Relaxed structures from a DFT study of Sn on S's site in ZnS (F-43m)

They can include metastable forms and reference structures, such as a clean host or a free molecule. Learned potentials proposed many of the starting structures, and made any amorphous part.

A periodic cell (S63SnZn64, charge +4), relaxed in r2SCAN:
128
Lattice="-10.7802 0 10.7802 0 10.7802 10.7802 -10.7802 10.7802 0" pbc="T T T"
Zn -0.304 3.015 2.999
Zn -7.755 10.467 3.006
S -4.032 4.038 4.028
S -6.738 6.744 4.028
S -9.454 9.433 4.037
S -12.126 12.106 4.041
Zn -5.345 5.432 5.342
Zn -2.693 2.715 5.389
Zn -13.476 8.085 5.389
Zn -8.073 8.087 5.38
Zn -10.754 10.807 5.428
Zn -8.077 13.48 5.443
S -4.025 6.741 6.723
S -9.512 6.79 6.679
S -12.123 9.444 6.713
S -6.736 9.435 6.725
S -14.778 12.067 6.694
S -9.417 12.135 6.746
S -12.109 14.817 6.727
S -6.736 4.043 6.751
Zn -8.086 5.589 7.878
Zn -15.992 13.475 7.916
Zn -2.643 5.43 8.041
Zn -5.341 8.121 8.036
Zn -10.807 8.144 8.103
Zn -13.423 10.766 8.105
Zn -8.065 10.796 8.093
Zn -10.756 13.491 8.096
S -12.12 6.741 9.411
S -6.731 6.707 9.427
S -14.816 9.44 9.413
S -9.416 9.44 9.419
S -4.031 9.435 9.431
S -12.105 12.133 9.424
S -6.727 12.135 9.423
S -14.824 14.82 9.432
S -9.412 14.825 9.425
S -12.11 17.523 9.433
S -9.37 3.991 9.475
S -17.563 12.197 9.479
Zn -6.899 3.928 9.568
Zn -0.311 10.467 10.452
Zn -10.793 5.481 10.8
Zn -13.464 8.097 10.774
Zn -8.099 8.137 10.795
Zn -2.689 8.082 10.763
Zn -16.077 10.772 10.798
Zn -10.76 10.788 10.784
Zn -5.398 10.795 10.76
Zn -13.409 13.452 10.8
Zn -8.076 13.476 10.773
Zn -2.748 13.48 10.772
Zn -10.755 16.155 10.761
Zn -15.975 16.342 10.783
Zn -8.079 18.812 10.774
Sn -19.353 12.988 11.266
S -12.125 4.058 12.081
S -14.817 6.739 12.096
S -9.422 6.764 12.119
S -17.497 9.434 12.081
S -12.117 9.435 12.111
S -6.723 9.44 12.113
S -14.785 12.129 12.123
S -9.415 12.128 12.114
S -4.051 12.135 12.113
S -17.561 14.769 12.06
S -12.104 14.826 12.117
S -6.728 14.825 12.11
S -9.418 17.504 12.116
S -12.125 20.21 12.147
S -14.77 17.56 12.196
Zn -2.733 10.806 13.449
Zn -10.755 18.823 13.448
Zn -13.499 5.436 13.47
Zn -8.102 5.48 13.486
Zn -16.121 8.059 13.47
Zn -10.782 8.121 13.478
Zn -5.405 8.138 13.496
Zn -13.433 10.77 13.48
Zn -8.086 10.787 13.46
Zn -16.077 13.45 13.486
Zn -10.758 13.461 13.455
Zn -5.4 13.49 13.453
Zn -13.419 16.143 13.493
Zn -8.065 16.155 13.452
S -12.109 6.735 14.806
S -14.813 9.436 14.81
S -9.413 9.433 14.815
S -12.115 12.136 14.812
S -6.726 12.135 14.805
S -17.495 12.167 14.822
S -20.164 14.837 14.818
S -14.814 14.835 14.815
S -9.419 14.827 14.804
S -17.495 17.52 14.814
S -12.12 17.536 14.811
S -14.799 20.222 14.815
Zn -13.451 8.093 16.149
Zn -10.783 10.769 16.129
Zn -5.407 10.765 16.118
Zn -8.102 13.454 16.109
Zn -10.804 16.143 16.109
Zn -10.772 5.434 16.193
Zn -8.077 8.095 16.16
Zn -16.118 10.776 16.193
Zn -13.46 13.472 16.155
Zn -16.159 16.178 16.177
S -12.112 9.437 17.51
S -9.425 12.129 17.483
S -14.816 12.152 17.512
S -17.502 14.832 17.511
S -12.12 14.836 17.509
S -20.179 17.518 17.513
S -14.814 17.523 17.51
S -17.496 20.22 17.511
Zn -10.773 8.058 18.818
Zn -13.499 10.776 18.813
Zn -8.101 10.771 18.773
Zn -10.793 13.45 18.771
Zn -16.172 13.486 18.868
Zn -18.847 16.166 18.868
Zn -13.482 16.178 18.855
Zn -16.161 18.858 18.857
S -12.128 12.167 20.191
S -14.816 14.832 20.198
S -17.504 17.522 20.2
S -20.166 20.214 20.193
Zn -16.173 16.166 21.544

A periodic cell (S26SnZn27, charge +3, atomic moments summing to 0.6 μB), relaxed in r2SCAN:
54
Lattice="-8.0852 0 8.0852 0 8.0852 8.0852 -8.0852 8.0852 0" pbc="T T T"
Zn -5.189 7.939 2.982
Zn -0.808 3.53 3.17
S -9.306 9.415 3.917
S -4.009 4.046 3.994
S -6.726 6.668 4.094
Zn -2.691 2.752 5.392
Zn -5.334 5.361 5.42
Zn -5.35 10.737 5.431
Zn -8.018 8.057 5.458
S -12.08 9.397 6.645
S -6.757 4.036 6.727
S -3.985 6.711 6.737
S -9.45 6.754 6.693
S -6.698 9.417 6.737
S -9.366 12.099 6.716
Zn -5.058 2.981 7.746
Zn -0.24 7.846 7.754
Zn -8.06 5.478 8.038
Zn -2.773 10.773 8.022
Zn -10.728 8.119 8.07
Zn -5.352 8.065 8.063
Zn -8.034 10.754 8.089
Zn -10.717 13.471 8.066
Zn -5.402 13.456 8.067
S -9.62 4.228 9.278
S -6.719 6.741 9.399
S -12.234 6.863 9.352
S -9.396 9.422 9.408
S -4.033 9.432 9.395
S -12.059 12.103 9.434
S -6.703 12.114 9.406
S -9.353 14.819 9.444
Sn -15.247 9.663 10.258
Zn -5.366 5.417 10.687
Zn -10.931 5.562 10.714
Zn -8.055 8.089 10.743
Zn -2.731 8.071 10.691
Zn -5.371 10.774 10.744
Zn -10.686 10.758 10.771
Zn -8.023 13.413 10.773
S -14.802 11.973 11.961
S -9.417 6.714 12.074
S -6.725 9.44 12.075
S -9.404 12.135 12.112
S -12.109 14.805 12.065
S -12.022 9.46 12.181
Zn -5.381 8.094 13.347
Zn -8.049 10.78 13.406
Zn -10.765 13.483 13.424
Zn -8.095 5.405 13.457
Zn -10.724 8.056 13.487
S -14.775 14.805 14.737
S -9.424 9.491 14.788
S -12.141 12.168 14.769

A periodic cell (S26SnZn27, charge +3, atomic moments summing to 0.6 μB), relaxed in r2SCAN with forces of up to 0.11 eV/Å left:
54
Lattice="-8.0852 0 8.0852 0 8.0852 8.0852 -8.0852 8.0852 0" pbc="T T T"
Zn -2.677 5.393 2.717
Zn -0.356 2.981 2.947
Zn -5.078 7.923 2.91
S -6.782 6.848 3.941
S -4.054 4.05 4.05
S -9.476 9.391 4.04
Zn -5.411 5.538 5.236
Zn -2.705 2.693 5.372
Zn -2.617 8.044 5.449
Zn -8.076 8.119 5.424
Zn -8.08 13.443 5.4
Zn -5.363 10.755 5.474
S -6.86 4.231 6.548
S -4.057 6.713 6.736
S -9.475 6.785 6.706
S -9.438 12.077 6.747
S -12.214 9.428 6.809
S -6.738 9.424 6.753
Zn -4.997 3.377 7.343
Zn -0.309 7.769 7.799
Zn -2.65 5.418 8.009
Zn -8.12 5.506 8.073
Zn -10.734 8.092 8.127
Zn -5.395 8.093 8.089
Zn -8.058 10.772 8.111
Zn -2.743 10.778 8.087
Zn -5.384 13.425 8.122
S -9.452 4.075 9.369
S -12.088 6.7 9.42
S -6.744 6.745 9.425
S -9.414 9.425 9.441
S -4.065 9.438 9.421
S -6.734 12.116 9.447
Sn -14.094 10.001 9.466
S -12.242 11.981 9.465
S -9.488 14.787 9.467
Zn -5.443 5.452 10.79
Zn -8.081 8.082 10.786
Zn -2.794 8.092 10.765
Zn -10.677 10.73 10.836
Zn -5.393 10.782 10.78
Zn -8.065 13.45 10.761
S -9.397 6.705 12.148
S -6.746 9.435 12.116
S -14.787 12.052 12.114
S -9.449 12.17 12.116
S -12.161 14.816 12.133
S -12.022 9.444 12.244
Zn -5.444 8.089 13.43
Zn -8.108 10.771 13.392
Zn -10.805 13.493 13.474
S -9.399 9.475 14.849
S -12.12 12.142 14.828
S -14.793 14.786 14.838

A periodic cell (S26SnZn27, charge +3, atomic moments summing to 0.6 μB), relaxed in r2SCAN:
54
Lattice="-8.0852 0 8.0852 0 8.0852 8.0852 -8.0852 8.0852 0" pbc="T T T"
Zn -5.4 5.364 0.044
Zn -5.388 2.715 2.711
Zn -8.056 5.363 2.707
Zn -2.69 5.413 2.74
Zn -0.321 3.088 3.034
Zn -5.076 7.862 3.033
S -4.033 4.05 4.065
S -6.754 6.738 4.079
S -9.407 9.419 4.056
Zn -2.679 2.739 5.414
Zn -10.778 5.439 5.408
Zn -5.358 5.408 5.411
Zn -0.018 5.425 5.419
Zn -2.718 8.082 5.384
Zn -8.05 8.117 5.473
Zn -5.389 10.801 5.469
S -6.785 4.081 6.738
S -9.435 6.773 6.753
S -4.036 6.751 6.764
S -12.125 9.419 6.774
S -6.723 9.459 6.775
S -9.415 12.142 6.77
Zn -0.411 7.865 7.695
Zn -5.061 3.091 7.778
Zn -2.678 5.42 8.085
Zn -8.074 5.487 8.111
Zn -10.711 8.121 8.132
Zn -5.386 8.113 8.106
Zn -8.07 10.794 8.116
Zn -2.768 10.816 8.1
S -9.447 4.082 9.4
S -12.111 6.75 9.43
S -6.733 6.779 9.448
Sn -14.833 9.132 9.373
S -4.054 9.464 9.443
S -9.412 9.459 9.463
S -6.731 12.134 9.456
S -12.102 12.172 9.499
S -9.405 14.866 9.479
Zn -5.395 5.494 10.79
Zn -8.076 8.114 10.794
Zn -2.752 8.138 10.781
Zn -10.717 10.798 10.8
S -9.424 6.76 12.146
S -6.743 9.462 12.129
S -9.439 12.184 12.139
S -12.089 9.513 12.182
S -14.773 12.176 12.17
S -12.118 14.863 12.15
Zn -5.404 8.138 13.427
Zn -8.082 10.816 13.416
S -9.523 9.541 14.745
S -12.133 12.189 14.834
S -14.791 14.872 14.865

A periodic cell (S26SnZn27, atomic moments summing to 1.3 μB), relaxed in r2SCAN:
54
Lattice="-8.0852 0 8.0852 0 8.0852 8.0852 -8.0852 8.0852 0" pbc="T T T"
Zn -8.081 5.41 2.681
Zn -2.702 5.387 2.694
Zn -0.147 2.832 2.85
Zn -5.274 8.07 2.863
S -4.04 4.022 4.042
S -6.734 6.7 4.075
S -9.459 9.394 4.072
Zn -2.695 2.694 5.39
Zn -5.384 5.385 5.381
Zn -2.689 8.042 5.391
Zn -8.075 8.066 5.404
Zn -5.373 10.778 5.412
Zn -8.089 13.477 5.399
S -6.769 4.062 6.69
S -9.437 6.727 6.743
S -4.046 6.712 6.739
S -12.1 9.394 6.707
S -6.736 9.422 6.741
S -9.429 12.104 6.738
Zn -5.267 2.83 7.909
Zn -13.473 5.411 8.102
Zn -8.087 5.395 8.09
Zn -10.788 8.064 8.112
Zn -5.387 8.084 8.081
Zn -8.082 10.775 8.093
Zn -2.709 10.782 8.075
Zn -10.77 13.475 8.079
S -9.461 4.053 9.421
S -6.738 6.731 9.43
Sn -14.817 9.389 9.435
S -9.441 9.423 9.434
S -4.04 9.423 9.429
S -12.103 12.134 9.427
S -6.737 12.125 9.432
S -9.44 14.805 9.404
S -12.112 6.714 9.463
Zn -5.391 5.39 10.764
Zn -8.092 8.085 10.777
Zn -2.693 8.071 10.75
Zn -10.778 10.779 10.785
Zn -5.393 10.779 10.772
S -9.427 6.713 12.122
S -6.739 9.424 12.117
S -9.435 12.148 12.108
S -12.128 14.812 12.111
S -12.044 9.449 12.214
S -14.802 12.143 12.165
Zn -8.106 10.784 13.437
Zn -5.399 8.072 13.451
Zn -10.784 13.479 13.471
S -9.509 9.464 14.739
S -12.135 12.146 14.832
S -14.82 14.795 14.796
Zn -8.215 8.075 15.994

A periodic cell (S26SnZn27, charge +4), relaxed in HSE06 with forces of up to 0.17 eV/Å left:
54
Lattice="-8.0852 0 8.0852 0 8.0852 8.0852 -8.0852 8.0852 0" pbc="T T T"
Zn -2.757 5.458 2.825
Zn -5.084 7.79 3.007
Zn -0.341 3.041 3.237
S -4.021 3.981 4.072
S -6.753 6.699 4.079
S -9.441 9.346 4.078
Zn -5.267 5.459 5.333
Zn -2.744 7.96 5.345
Zn -10.781 5.395 5.397
Zn -10.747 10.733 5.429
Zn -8.034 13.426 5.44
Zn -8.043 8.085 5.463
Zn -5.383 10.732 5.472
S -9.445 6.736 6.73
S -12.1 9.352 6.734
S -6.766 3.989 6.785
S -4.009 6.703 6.812
S -6.727 9.415 6.775
S -9.416 12.095 6.764
Zn -0.355 7.539 7.738
Zn -4.858 3.04 7.754
Zn -8.076 5.571 8.096
Zn -10.717 8.086 8.127
Zn -5.396 8.09 8.103
Zn -8.068 10.761 8.11
Zn -2.875 10.781 8.106
Zn -10.737 13.428 8.145
Zn -5.391 13.407 8.131
Sn -7.645 2.262 8.531
S -9.389 3.992 9.41
S -12.096 6.699 9.423
S -9.406 9.414 9.446
S -6.723 12.091 9.449
S -6.717 6.749 9.461
S -4.06 9.409 9.455
S -12.087 12.124 9.532
S -9.44 14.784 9.527
Zn -5.385 5.448 10.79
Zn -8.073 8.094 10.779
Zn -2.759 8.085 10.788
Zn -10.704 10.734 10.794
Zn -5.396 10.769 10.782
Zn -8.041 13.404 10.786
S -6.72 9.409 12.119
S -9.447 12.14 12.137
S -12.118 14.808 12.144
S -9.362 6.705 12.165
S -12.078 9.441 12.183
S -14.729 12.126 12.173
Zn -8.071 10.781 13.3
Zn -5.388 8.085 13.419
S -12.125 12.138 14.816
S -14.739 14.785 14.818
S -9.369 9.469 14.89

A periodic cell (S26SnZn27, charge +3, net moment 1 μB), relaxed in HSE06 with forces of up to 0.16 eV/Å left:
54
Lattice="-8.0852 0 8.0852 0 8.0852 8.0852 -8.0852 8.0852 0" pbc="T T T"
Sn -7.582 8.859 1.935
Zn -5.369 2.683 2.699
Zn -8.007 5.274 2.756
Zn -0.396 3.324 3.019
Zn -5.21 7.86 2.957
S -9.264 9.389 3.948
S -4 4.015 4.042
S -6.716 6.611 4.163
Zn -10.764 5.398 5.394
Zn -10.756 10.842 5.43
Zn -5.383 10.766 5.437
Zn -5.317 5.304 5.476
Zn -8.005 8.032 5.5
S -9.436 6.739 6.741
S -12.054 9.4 6.704
S -9.349 12.125 6.739
S -6.755 3.988 6.782
S -3.993 6.725 6.758
S -6.708 9.426 6.762
Zn -0.384 7.825 7.519
Zn -5.042 2.97 7.821
Zn -10.734 13.455 8.045
Zn -8.048 5.455 8.075
Zn -10.722 8.092 8.12
Zn -5.369 8.076 8.087
Zn -8.05 10.755 8.114
Zn -2.778 10.793 8.068
Zn -5.395 13.444 8.109
S -9.534 4.15 9.341
S -12.165 6.774 9.402
S -6.721 6.753 9.428
S -9.403 9.424 9.441
S -4.035 9.428 9.425
S -6.708 12.1 9.441
S -12.046 12.163 9.469
S -9.273 14.888 9.487
Zn -5.361 5.467 10.747
Zn -10.846 5.469 10.778
Zn -8.068 8.089 10.778
Zn -2.765 8.098 10.764
Zn -10.716 10.756 10.781
S -9.427 6.735 12.117
S -6.722 9.432 12.111
S -12.144 9.477 12.11
S -9.437 12.126 12.137
S -14.747 12.167 12.136
S -12.092 14.831 12.127
Zn -10.838 8.075 13.393
Zn -5.372 8.121 13.411
Zn -8.054 10.784 13.416
Zn -8.051 5.43 13.461
S -9.554 9.521 14.696
S -12.144 12.161 14.803
S -14.765 14.834 14.806

A periodic cell (S26SnZn27, charge +2, net moment 2 μB), relaxed in HSE06 with forces of up to 0.12 eV/Å left:
54
Lattice="-8.0852 0 8.0852 0 8.0852 8.0852 -8.0852 8.0852 0" pbc="T T T"
Zn -2.714 5.394 2.723
Zn -0.236 3.091 2.941
Zn -5.126 7.834 2.944
S -9.373 9.419 3.992
S -4.043 4.017 4.057
S -6.767 6.71 4.058
Zn -10.78 5.395 5.396
Zn -5.381 5.389 5.386
Zn -0.028 5.393 5.412
Zn -8.062 8.095 5.433
Zn -2.701 8.06 5.398
Zn -10.769 10.769 5.382
Zn -5.382 10.764 5.442
S -6.798 4.057 6.722
S -4.046 6.712 6.748
S -9.441 6.755 6.726
S -9.443 12.101 6.745
S -12.152 9.403 6.77
S -6.733 9.427 6.755
Zn -5.095 3.067 7.792
Zn -0.237 7.836 7.814
Zn -8.093 5.46 8.093
Zn -10.736 8.085 8.115
Zn -5.389 8.084 8.089
Zn -8.081 10.773 8.096
Zn -2.739 10.764 8.081
Zn -5.394 13.424 8.093
Zn -10.771 13.476 8.082
S -9.484 4.09 9.381
S -12.106 6.699 9.404
S -6.736 6.747 9.439
S -9.42 9.424 9.443
S -4.052 9.428 9.433
S -6.736 12.108 9.438
Sn -14.924 9.334 9.533
S -12.108 12.139 9.499
S -9.436 14.801 9.465
Zn -5.392 5.461 10.795
Zn -8.089 8.078 10.789
Zn -2.731 8.097 10.762
Zn -10.733 10.753 10.8
Zn -5.396 10.773 10.78
Zn -8.079 13.423 10.779
S -9.438 6.721 12.138
S -6.741 9.425 12.121
S -9.439 12.128 12.14
S -12.107 14.84 12.142
S -12.099 9.448 12.168
S -14.763 12.177 12.189
Zn -5.413 8.086 13.435
Zn -8.099 10.755 13.433
S -9.468 9.449 14.796
S -12.117 12.128 14.82
S -14.786 14.78 14.801

A periodic cell (S26SnZn27, charge +1, net moment 3 μB), relaxed in HSE06:
54
Lattice="-8.0852 0 8.0852 0 8.0852 8.0852 -8.0852 8.0852 0" pbc="T T T"
Zn -5.388 2.698 2.693
Zn -2.693 5.399 2.705
Zn -0.202 2.902 2.898
Zn -5.183 7.882 2.898
S -4.041 4.044 4.039
S -6.76 6.71 4.067
S -9.459 9.407 4.073
Zn -2.693 2.72 5.389
Zn -10.778 5.393 5.388
Zn -5.376 5.398 5.388
Zn -0.011 5.398 5.389
Zn -8.079 8.092 5.42
Zn -5.392 10.778 5.417
S -6.759 4.069 6.707
S -9.43 6.73 6.735
S -4.038 6.74 6.735
S -12.094 9.406 6.708
S -6.736 9.43 6.745
S -9.428 12.128 6.739
Zn -5.182 2.902 7.879
Zn -0.201 7.883 7.88
Zn -8.077 5.421 8.09
Zn -2.692 5.398 8.071
Zn -10.746 8.091 8.087
Zn -5.389 8.09 8.085
Zn -8.082 10.783 8.085
Zn -2.72 10.777 8.088
Zn -5.392 13.448 8.088
S -9.46 4.069 9.407
S -12.101 6.71 9.405
S -6.734 6.744 9.433
Sn -14.821 9.446 9.43
S -9.423 9.43 9.431
S -4.047 9.429 9.434
S -6.735 12.118 9.433
S -12.094 12.154 9.457
S -9.454 14.795 9.458
Zn -5.393 5.421 10.775
Zn -8.083 8.089 10.778
Zn -2.724 8.092 10.777
Zn -10.75 10.778 10.776
Zn -8.078 13.449 10.776
S -9.432 6.739 12.129
S -6.733 9.429 12.118
S -9.43 12.126 12.132
S -12.124 14.816 12.13
S -12.101 9.456 12.151
S -14.796 12.154 12.159
Zn -5.392 8.093 13.444
Zn -8.077 10.777 13.448
Zn -10.778 8.086 13.474
S -9.454 9.456 14.798
S -12.122 12.127 14.819
S -14.794 14.794 14.797

A periodic cell (S26SnZn27, charge -2), relaxed in HSE06:
54
Lattice="-8.0852 0 8.0852 0 8.0852 8.0852 -8.0852 8.0852 0" pbc="T T T"
Zn -5.384 2.704 2.699
Zn -8.09 5.412 2.703
Zn -5.363 8.05 2.714
Zn -10.758 8.08 2.7
Zn -0.064 2.751 2.761
S -4.038 4.053 4.044
S -6.744 6.697 4.079
S -9.488 9.417 4.102
Zn -8.079 2.694 5.429
Zn -2.693 2.708 5.387
Zn -5.399 5.41 5.381
Zn -13.468 8.081 5.411
Zn -8.087 8.08 5.369
S -6.725 4.093 6.685
S -9.422 6.722 6.742
S -4.033 6.739 6.728
S -12.063 9.417 6.678
S -6.737 9.429 6.735
S -9.432 12.136 6.735
Zn -5.316 2.752 8.02
Zn -10.741 2.695 8.086
Zn -13.465 5.412 8.075
Zn -8.078 5.354 8.088
Zn -2.688 5.41 8.088
Zn -0.03 8.041 8.056
Zn -10.797 8.079 8.078
Zn -5.383 8.085 8.079
Zn -8.087 10.789 8.08
S -9.484 4.094 9.439
S -12.085 6.695 9.421
S -6.734 6.732 9.434
S -9.432 9.429 9.43
S -4.038 9.428 9.436
Sn -14.826 9.486 9.425
S -6.734 12.127 9.432
S -12.067 12.182 9.43
S -9.473 14.776 9.445
Zn -10.785 5.409 10.77
Zn -8.088 8.085 10.784
Zn -10.811 10.783 10.781
Zn -13.475 13.443 10.778
S -9.439 6.739 12.134
S -6.731 9.427 12.13
S -9.425 12.107 12.13
S -12.128 14.809 12.126
S -12.093 9.427 12.158
S -14.824 12.18 12.182
Zn -13.473 10.781 13.438
Zn -8.077 5.408 13.479
Zn -10.781 8.12 13.471
Zn -10.777 13.466 13.476
S -9.465 9.423 14.788
S -12.125 12.107 14.825
S -14.81 14.777 14.781

A periodic cell (S26SnZn27, charge -1, net moment 1 μB), relaxed in HSE06 with forces of up to 0.16 eV/Å left:
54
Lattice="-8.0852 0 8.0852 0 8.0852 8.0852 -8.0852 8.0852 0" pbc="T T T"
Zn -8.088 5.397 2.698
Zn -2.697 5.382 2.701
Zn -10.744 8.095 2.685
Zn -5.309 7.983 2.783
S -4.035 4.016 4.045
S -9.41 9.467 4.022
S -6.742 6.669 4.095
Zn -10.774 5.395 5.391
Zn -5.377 5.381 5.386
Zn -0.007 5.382 5.39
Zn -13.483 8.095 5.418
Zn -8.075 8.095 5.357
Zn -2.695 8.072 5.388
Zn -10.778 10.752 5.39
S -6.777 4.103 6.683
S -4.041 6.719 6.74
S -9.443 6.775 6.728
S -6.735 9.424 6.734
S -9.431 12.103 6.733
S -12.147 9.465 6.757
Zn -0.076 7.982 7.994
Zn -5.369 2.914 8.061
Zn -13.468 5.394 8.082
Zn -8.101 5.422 8.068
Zn -10.811 8.098 8.095
Zn -5.381 8.087 8.079
Zn -8.08 10.778 8.086
Zn -10.777 13.465 8.075
S -9.481 4.098 9.394
S -12.077 6.674 9.427
S -6.735 6.742 9.43
Sn -14.822 9.356 9.429
S -9.43 9.425 9.435
S -4.032 9.426 9.432
S -6.737 12.122 9.433
S -9.48 14.756 9.436
S -12.074 12.187 9.478
Zn -8.097 2.913 10.807
Zn -5.372 5.428 10.797
Zn -8.087 8.085 10.787
Zn -10.792 10.762 10.797
Zn -5.39 10.778 10.775
S -9.43 6.719 12.125
S -6.736 9.429 12.132
S -9.435 12.115 12.131
S -12.107 14.856 12.143
S -12.08 9.41 12.174
S -14.771 12.188 12.185
Zn -13.453 10.762 13.464
Zn -8.103 10.764 13.49
S -9.476 9.407 14.776
S -12.117 12.118 14.817
S -14.81 14.752 14.769
Zn -10.762 10.764 16.15

A periodic cell (S26SnZn27, charge +2), relaxed in HSE06:
54
Lattice="-8.0852 0 8.0852 0 8.0852 8.0852 -8.0852 8.0852 0" pbc="T T T"
Zn -5.412 5.393 0.037
Zn -8.052 5.386 2.683
Zn -2.722 5.379 2.708
Zn -0.355 3.095 3.048
Zn -5.137 8.032 2.983
S -9.391 9.37 4.018
S -4.033 3.99 4.053
S -6.714 6.713 4.07
Zn -10.781 5.402 5.394
Zn -5.376 5.362 5.384
Zn -2.705 7.986 5.386
Zn -8.034 8.06 5.444
Zn -10.77 10.742 5.395
Zn -8.088 13.465 5.423
Zn -5.366 10.77 5.465
S -6.795 4.032 6.725
S -9.437 6.742 6.743
S -9.426 12.081 6.745
S -4.047 6.685 6.76
S -12.141 9.37 6.762
S -6.723 9.421 6.757
Zn -5.052 3.063 7.741
Zn -0.297 8.05 7.775
Zn -8.078 5.442 8.093
Zn -10.738 8.065 8.14
Zn -5.384 8.075 8.088
Zn -8.069 10.761 8.106
Zn -2.769 10.778 8.066
Zn -10.75 13.459 8.088
S -9.458 4.044 9.381
S -6.737 6.739 9.438
S -4.051 9.424 9.427
S -6.735 12.114 9.439
S -9.41 14.83 9.418
S -12.13 6.737 9.465
Sn -14.871 9.142 9.466
S -9.42 9.421 9.451
S -12.111 12.115 9.489
Zn -2.733 8.071 10.738
Zn -5.395 5.442 10.777
Zn -8.087 8.075 10.79
Zn -10.715 10.765 10.81
Zn -5.4 10.765 10.774
S -9.419 6.688 12.125
S -6.746 9.424 12.122
S -9.423 12.181 12.111
S -12.121 14.828 12.13
S -12.018 9.488 12.248
S -14.767 12.124 12.154
Zn -5.429 8.071 13.433
Zn -8.109 10.778 13.403
S -9.571 9.508 14.688
S -12.148 12.185 14.843
S -14.839 14.831 14.837

A periodic cell (S26SnZn27, charge +1, net moment 1 μB), relaxed in HSE06:
54
Lattice="-8.0852 0 8.0852 0 8.0852 8.0852 -8.0852 8.0852 0" pbc="T T T"
Zn -5.404 5.393 0.018
Zn -8.067 5.399 2.676
Zn -2.701 5.367 2.683
Zn -5.222 8.031 2.912
Zn -0.299 3.034 2.984
S -4.023 3.995 4.036
S -9.41 9.382 4.021
S -6.724 6.699 4.068
Zn -10.78 5.399 5.381
Zn -5.366 5.376 5.359
Zn -2.685 8.007 5.376
Zn -8.04 8.059 5.413
Zn -10.79 10.74 5.401
Zn -5.352 10.751 5.431
Zn -8.074 13.453 5.395
S -6.796 4.093 6.669
S -4.036 6.692 6.733
S -9.458 6.763 6.733
S -6.726 9.42 6.742
S -9.423 12.082 6.72
S -12.175 9.418 6.781
Zn -5.237 3.024 7.895
Zn -0.221 8.04 7.885
Zn -2.742 10.757 8.044
Zn -8.082 5.45 8.061
Zn -10.777 8.082 8.125
Zn -5.376 8.07 8.066
Zn -8.074 10.767 8.093
Zn -10.751 13.46 8.063
Sn -14.696 9.279 9.313
S -9.438 4.035 9.36
S -6.735 6.742 9.425
S -9.427 9.425 9.438
S -4.049 9.421 9.418
S -6.737 12.117 9.43
S -9.447 14.797 9.413
S -12.114 6.709 9.454
S -12.081 12.164 9.472
Zn -2.719 8.064 10.73
Zn -5.375 5.445 10.768
Zn -8.089 8.081 10.779
Zn -10.749 10.769 10.794
Zn -5.399 10.771 10.765
S -9.414 6.682 12.109
S -6.744 9.427 12.116
S -14.757 12.114 12.13
S -9.431 12.159 12.108
S -12.127 14.847 12.139
S -12.029 9.451 12.215
Zn -8.108 10.777 13.424
Zn -5.43 8.084 13.461
S -9.523 9.463 14.714
S -12.138 12.161 14.827
S -14.839 14.799 14.812

A periodic cell (S26SnZn27, charge +4), relaxed in DD-RSH-CAM:
54
Lattice="-8.0852 0 8.0852 0 8.0852 8.0852 -8.0852 8.0852 0" pbc="T T T"
Zn -2.754 5.455 2.815
Zn -5.115 7.82 2.975
Zn -0.34 3.039 3.239
S -4.012 3.98 4.077
S -6.751 6.704 4.079
S -9.438 9.341 4.073
Zn -5.274 5.454 5.337
Zn -2.743 7.965 5.347
Zn -10.783 5.396 5.392
Zn -10.743 10.717 5.434
Zn -8.013 13.425 5.441
Zn -8.045 8.083 5.459
Zn -5.379 10.732 5.468
S -9.452 6.739 6.724
S -12.105 9.341 6.737
S -6.776 3.987 6.798
S -4.004 6.697 6.815
S -6.727 9.416 6.769
S -9.417 12.105 6.759
Zn -0.354 7.536 7.738
Zn -4.854 3.037 7.755
Zn -8.081 5.579 8.093
Zn -10.717 8.084 8.129
Zn -5.395 8.087 8.099
Zn -8.072 10.76 8.105
Zn -2.881 10.783 8.103
Zn -5.387 13.407 8.136
Zn -10.735 13.425 8.164
Sn -7.636 2.252 8.542
S -9.38 3.987 9.399
S -12.098 6.704 9.423
S -9.408 9.416 9.45
S -6.73 12.095 9.447
S -6.714 6.747 9.462
S -4.06 9.409 9.457
S -12.096 12.122 9.54
S -9.432 14.789 9.532
Zn -5.384 5.448 10.795
Zn -8.077 8.087 10.78
Zn -2.756 8.081 10.787
Zn -10.71 10.732 10.797
Zn -5.394 10.774 10.781
Zn -8.039 13.408 10.791
S -6.72 9.41 12.114
S -9.448 12.142 12.134
S -12.119 14.814 12.144
S -9.362 6.697 12.171
S -12.082 9.439 12.18
S -14.723 12.121 12.167
Zn -8.072 10.782 13.297
Zn -5.392 8.082 13.42
S -12.127 12.143 14.812
S -14.731 14.788 14.829
S -9.368 9.479 14.895

A periodic cell (S26SnZn27, charge +3, net moment 1 μB), relaxed in DD-RSH-CAM:
54
Lattice="-8.0852 0 8.0852 0 8.0852 8.0852 -8.0852 8.0852 0" pbc="T T T"
Sn -7.6 8.883 1.914
Zn -5.368 2.679 2.704
Zn -7.997 5.269 2.759
Zn -5.222 7.865 2.948
Zn -0.413 3.35 3.022
S -9.257 9.39 3.943
S -3.987 4.016 4.034
S -6.708 6.604 4.175
Zn -10.766 5.392 5.398
Zn -10.754 10.834 5.435
Zn -5.382 10.768 5.435
Zn -5.313 5.283 5.492
Zn -8.001 8.03 5.505
S -9.437 6.738 6.737
S -12.053 9.396 6.71
S -9.338 12.128 6.735
S -6.759 3.975 6.799
S -3.986 6.732 6.756
S -6.699 9.427 6.759
Zn -0.397 7.823 7.493
Zn -5.071 2.929 7.862
Zn -10.731 13.451 8.049
Zn -8.05 5.451 8.074
Zn -10.72 8.088 8.12
Zn -5.367 8.072 8.091
Zn -8.047 10.749 8.114
Zn -2.776 10.796 8.064
Zn -5.397 13.447 8.109
S -9.543 4.157 9.331
S -6.723 6.748 9.429
S -12.178 6.787 9.395
S -9.405 9.425 9.444
S -4.031 9.433 9.423
S -6.702 12.097 9.438
S -12.044 12.16 9.471
S -9.259 14.9 9.493
Zn -5.359 5.46 10.746
Zn -10.85 5.482 10.761
Zn -8.069 8.084 10.78
Zn -2.773 8.097 10.766
Zn -10.717 10.755 10.785
S -9.421 6.726 12.124
S -6.727 9.431 12.115
S -12.159 9.48 12.099
S -9.437 12.133 12.135
S -14.739 12.159 12.126
S -12.091 14.827 12.13
Zn -10.842 8.085 13.381
Zn -5.368 8.122 13.414
Zn -8.053 10.789 13.418
Zn -16.103 13.513 13.463
S -9.56 9.532 14.687
S -12.152 12.164 14.806
S -14.756 14.848 14.813
